At the SCAN level, Hf2Mn4Al3 [P-3m1] (on the lattice of Ti2Mn4Al3) shows an electronic density of states near the Fermi level (within about 0.2 eV) of 0.406 states/eV per atom, a spin polarization near the Fermi level of -99.41 % and a largest single-site spin moment (m_max) of 1.573 μ_B.
At the AM05 level, HfZrSbAs [P6̄m2, no. 187] shows an electronic density of states near the Fermi level (within about 0.4 eV) of 0.294 states/eV per atom.
At the HSE06 level, hcp Cu [P63/mmc] shows a volume of 12.0 Å³/atom. In experiments on Cu (Fm-3m), the volume is 11.50 Å³/atom (diffraction).
According to PBEsol, Co₇Al [Fm3̄m, no. 225] (+1.6% biaxial strain in the (001) plane, other dimensions held) has a magnetic moment per atom of 1.27 μB per atom.
At the PBEsol level, Hg3ZnS4 [Amm2] (on the lattice of Hg3ZnSe4) shows a bulk elastic modulus of 31 GPa.
At the PBEsol level, Ti₆CoAu [I4/mmm, no. 139] shows a heat of formation of -0.19 eV per atom.
According to LDA, Hf₄Ni₄BiSb₃ [Fmm2, no. 42] has an electronic density of states near the Fermi level (within about 0.4 eV) of 0.604 states/eV per atom.
According to r2SCAN, SnTa₂TiO₈ [P2/m, no. 10] (at 7.5 GPa) has a calculated band gap of 0.00 eV.